Simulation summary

trigonal RbNaCdF<sub>6</sub> (P312), applied [11-20]–[0001] shear of +4.5%; DFT-r2SCAN (remark: without LO-TO splitting); maximum zone-center phonon frequency (no LO-TO splitting) 458 1/cm
orthorhombic La<sub>2</sub>Si (Cmcm); DFT-PBEsol (remark: without LO-TO splitting); maximum zone-center phonon frequency (no LO-TO splitting) 254 1/cm
tetragonal TaIr<sub>2</sub>Ga (I4/mmm); DFT-r2SCAN (remark: without LO-TO splitting); maximum zone-center phonon frequency (no LO-TO splitting) 206 1/cm
tetragonal ordered SrSe<sub>0.75</sub>Te<sub>0.25</sub> (I4/mmm), keeping the Ba<sub>4</sub>Se<sub>3</sub>Te lattice; DFT-r2SCAN (remark: without LO-TO splitting); maximum zone-center phonon frequency (no LO-TO splitting) 116 1/cm
Al3InS4Se2 (Cm); SevenNet-0 (machine-learned potential) (remark: without LO-TO splitting); maximum zone-center phonon frequency (no LO-TO splitting) 426 1/cm
orthorhombic SrCuO<sub>2</sub> (Cmcm), under 2.5 GPa pressure; DFT-HSE06 (remark: without LO-TO splitting); maximum zone-center phonon frequency (no LO-TO splitting) 593 1/cm [experimental value: SrCuO2 (Cmcm) at ambient pressure: highest zone-centre phonon 580 cm⁻¹ (single crystal, polarized far-infrared reflectivity fit)]
hexagonal ScAl<sub>2</sub> (P6/mmm); DFT-HSE06 (remark: without LO-TO splitting); maximum zone-center phonon frequency (no LO-TO splitting) 369 1/cm
Zr2Se (P63/mmc), +0.5% biaxial strain in the (11-20) plane; DFT-HSE06 (remark: without LO-TO splitting); maximum zone-center phonon frequency (no LO-TO splitting) 247 1/cm
TiSiO4 (Cmmm); vdW-DF3-opt1 (remark: without LO-TO splitting); maximum zone-center phonon frequency (no LO-TO splitting) 851 1/cm
CaTiCu2Ge (I-4m2); DFT-PBEsol (remark: without LO-TO splitting); maximum zone-center phonon frequency (no LO-TO splitting) 252 1/cm
rhombohedral ordered Sn<sub>0.5</sub>Ge<sub>2.5</sub>C (R3m), (0001) biaxial strain, ε = -0.75%; PET-OMAD-S (machine-learned potential) (remark: without LO-TO splitting); maximum zone-center phonon frequency (no LO-TO splitting) 803 1/cm
ScIr3 (Pm-3m), on the lattice of TiIr3; DFT-r2SCAN (remark: without LO-TO splitting); maximum zone-center phonon frequency (no LO-TO splitting) 289 1/cm
SrSnS2 (Cm); PET-MAD-S 1.6 (machine-learned potential) (remark: without LO-TO splitting); maximum zone-center phonon frequency (no LO-TO splitting) 213 1/cm
cubic Ti<sub>2</sub>MoAu (Fm-3m); BEEF-vdW (remark: without LO-TO splitting); maximum zone-center phonon frequency (no LO-TO splitting) 230 1/cm
orthorhombic Pb<sub>3</sub>CdTe<sub>4</sub> (Pmmm); BEEF-vdW (remark: without LO-TO splitting); maximum zone-center phonon frequency (no LO-TO splitting) 108 1/cm
Hg3ZnS2Te2 (Pmm2), -2.4% biaxial strain in the (001) plane; Stillinger-Weber (force field) (remark: without LO-TO splitting); maximum zone-center phonon frequency (no LO-TO splitting) 422 1/cm
tetragonal CsKS (P4<sub>2</sub>/mmc); PBEsol+D3(BJ) (remark: without LO-TO splitting); maximum zone-center phonon frequency (no LO-TO splitting) 192 1/cm
tetragonal ZnBeSe<sub>2</sub> (I-42d), applied [110]–[001] shear of +1.5%; DFT-PBEsol (remark: without LO-TO splitting); maximum zone-center phonon frequency (no LO-TO splitting) 523 1/cm
orthorhombic CdBe<sub>3</sub>S<sub>3</sub>Se (Pmm2), -3% uniaxial strain parallel to [100]; MACE-MPA-0 (machine-learned potential) (remark: without LO-TO splitting); maximum zone-center phonon frequency (no LO-TO splitting) 586 1/cm
monoclinic elemental chlorine (P2<sub>1</sub>/c), under 1.5 GPa pressure; HSE06+D3 (remark: without LO-TO splitting); maximum zone-center phonon frequency (no LO-TO splitting) 550 1/cm [experimental value: Cl (Cmce) at ambient pressure: highest zone-centre phonon 540 cm⁻¹ (15 K, Raman spectroscopy)]
orthorhombic CaO<sub>4</sub>Br<sub>2</sub> (Ccce), keeping the SrO<sub>4</sub>Br<sub>2</sub> lattice; rVV10 (remark: without LO-TO splitting); maximum zone-center phonon frequency (no LO-TO splitting) 660 1/cm
SrPbSn2O6 (R3), +1.6% uniaxial strain along [0001]; DFT-PBEsol (remark: without LO-TO splitting); maximum zone-center phonon frequency (no LO-TO splitting) 584 1/cm
tetragonal barium sulphate (I4<sub>1</sub>/amd); PET-OMat-S (machine-learned potential) (remark: without LO-TO splitting); maximum zone-center phonon frequency (no LO-TO splitting) 1045 1/cm [experimental value: BaSO4 (Pnma): highest zone-centre phonon 1166 cm⁻¹ (295 K, Raman spectroscopy)]
monoclinic RaN<sub>2</sub> (C2/c); DFT-HSE06 (remark: without LO-TO splitting); maximum zone-center phonon frequency (no LO-TO splitting) 1661 1/cm